When a (100) slab of InGa4Sb5 in I-4 (4.9 Å slab) is calculated with HSE06 hybrid DFT, the computed direct band gap is 0.648 eV.
We ran HSE06 hybrid DFT on a (10-10) slab of RbTlI2 in R-3m (7.2 Å slab) and found that its computed direct band gap is 3.328 eV.
We ran HSEsol on RhTeCl in C2/m and found that its computed direct band gap is 1.654 eV. Experiment gives it a band gap of 0.7 eV (295 K, transmission EELS excitation onset).
When an ultrathin sheet of HfSeTe in Pm (thickness 1 layer) is calculated with HSE06+D3(BJ) (remark: doubtful), the computed direct band gap is 0.341 eV.
When a (001) slab of SrYAgSe3 in P21/m (8.9 Å slab) is calculated with TASK, the computed direct band gap is 2.553 eV.
We ran HSEsol on SrCaGe in F-43m and found that its computed direct band gap is 0.886 eV.
We ran r2SCAN meta-GGA on a sheet of Sn3TeSe8 in R-3m (1 layer) and found that its computed direct band gap is 1.224 eV.
We ran GW (G₀W₀@r²SCAN) on a sheet of InGa3Te2Se2 in Cm (1 layer) and found that its computed direct band gap is 2.282 eV.
When a (010) slab of Na3Sr2CaSb2Bi in Amm2 (13.9 Å slab) is calculated with r2SCAN meta-GGA, the computed direct band gap is 0.722 eV.
When a (110) slab of B2 CsH (7.9 Å slab) is calculated with r²SCAN+D3(BJ), the computed direct band gap is 3.188 eV. Experimentally, CsH (Fm-3m) has a band gap of 4.4 eV (at zero pressure).
When Hf2ZrTiSe8 in P2/m is calculated with rVV10 (remark: doubtful: the gap is so narrow that the bands may be crossed or inverted), the computed direct band gap is 0.157 eV.
We ran HISS on a (10-10) slab of 2H-AgAlO2 (10.0 Å slab) and found that its computed direct band gap is 4.244 eV.
When a (100) slab of MgAg2GeSe4 in I-4 (5.9 Å slab) is calculated with HISS, the computed direct band gap is 3.104 eV.
We ran HISS+SOC on a (0001) slab of La2O3 in R-3c (5.1 Å slab) and found that its computed direct band gap is 3.705 eV. Experimentally, La2O3 (C-form, Ia-3) has an optical gap of 5.6 eV (film, onset of strong absorption, UV absorption edge).
When a (010) slab of monoclinic InNbO4 (11.6 Å slab) is calculated with SCAN+rVV10, the computed direct band gap is 3.795 eV.
When a (100) slab of MgHg2Te3 in Imm2 (9.2 Å slab) is calculated with DFT (PBEsol), the computed direct band gap is 1.144 eV.
We ran evGW0@r²SCAN on TeSe2 in C2/m and found that its computed direct band gap is 1.106 eV.
When a sheet of GeO in Imm2 (2 layers) is calculated with HSE06 hybrid DFT, the computed direct band gap is 3.555 eV.
We ran DFT-LDA on an ultrathin sheet of ZrICl in C2/m (2-layer-thick film) and found that its computed direct band gap is 0.614 eV.
When a (010) slab of In2AlNP2 in Imm2 (9.8 Å slab) is calculated with r²SCAN+D3(BJ), the computed direct band gap is 0.380 eV.
We ran DFT-LDA on GeSiO4 in P-421m and found that its computed direct band gap is 3.092 eV.
We ran HISS on a (100) slab of arsenopyrite-type RhP2 in P21/c (10.6 Å slab) and found that its computed direct band gap is 0.425 eV.
When a (11-20) slab of RbGaPH in P3m1 (7.9 Å slab) is calculated with r2SCAN meta-GGA, the computed direct band gap is 1.916 eV.
We ran r2SCAN meta-GGA on a (110) slab of In2NAs in Pmc21 (13.5 Å slab) and found that its computed direct band gap is 0.605 eV.